Simulation summary

Crystal; Space group; Case; observed; Method; Remark; Result
monoclinic Pb6S5Se; C2/m, #12; -; -; r²SCAN; -; ΔHf -0.69 eV per atom
hexagonal BaLaZn4; P6/mmm, #191; -; -; HSE; -; electronic DOS in a window of about ±0.2 eV centered on the Fermi energy 0.777 states/eV per atom
orthorhombic In4GaAs5; Imm2, #44; -; -; PET-OMat-S (machine-learned potential); -; ΔHf -0.25 eV per atom
orthorhombic Sn2Ge3C; Imm2, #44; -; -; LDA; -; atomic volume 20.9 Å3/atom
4H-ZnS; -; uniaxial strain ∥ [11-20]: -2.4%; unstrained ZnS (F-43m): highest zone-centre phonon 278 cm⁻¹ (at 16 K, by Raman scattering); GGA-PBEsol; without LO-TO splitting; ω_max(Γ) 341 cm-1
Hf3RuZn2; P4/mmm; -; -; TM; -; atomic volume 17.0 Å3/atom
orthorhombic GaBiO4; Cmmm, #65; shear strain of +4.5% between the [100] and [001] directions; -; BEEF-vdW; -; theoretical Eg 0.00 eV
rhombohedral Cd3Hg2SeTe4; R3m, #160; (10-10)-plane biaxial strain: -2.4%, cell clamped out of plane; -; r²SCAN; -; "mean NN distance 2.746 Å; d_min(Cd–first shell) 2.688 Å; longest Cd bond length in the first coordination shell 2.804 Å"